According to r2SCAN meta-GGA, SrMn3O6 [No. 146] has a density ρ of 4.49 g/cc, a formation energy ΔE_cp relative to the most competing phases of 66 meV/atom and a cohesive energy of 5.15 eV atom⁻¹.
At the HSE06 hybrid DFT level, thorium orthogermanate [No. 88] shows a calculated electronic band gap of 6.12 eV.
At the r²SCAN+U level, CrMoF6 [No. 225] shows a highest magnetic moment on any atom of 2.38 Bohr magnetons, a volume magnetization μ_0M of 0.00 T and an energy advantage of parallel spin alignment over the best alternative arrangement of -80 meV per magnetic atom.
According to rev-vdW-DF2, Ca3PtI4 [No. 164] has a density ρ of 4.83 g/cc and a formation energy ΔE_cp relative to the most competing phases of 91 meV/atom.
At the r²SCAN+U fit to orders level, YBiCr2O8 [No. 22] shows a magnon bandwidth W from a fit to the energies of magnetic configurations of 77 meV, a Curie–Weiss temperature Θ_CW from exchange parameters fitted to magnetic orderings of 80 K and a spin wave stiffness coefficient from exchange constants fitted to spin configurations of 159 meV Å².
At the DFT (PBE) level, silver hexafluorotantalate [No. 132] shows a volume per atom of 16.0 A^3/atom. In experiments on it, the volume is 14.98 Å³/atom (diffraction).
At the HSE06 hybrid DFT level, Li5SrO2N [No. 194] shows a calculated electronic band gap of 3.51 eV.
At the r2SCAN meta-GGA level, AgP4Br [P21] shows an enthalpy of formation of -0.15 eV atom⁻¹.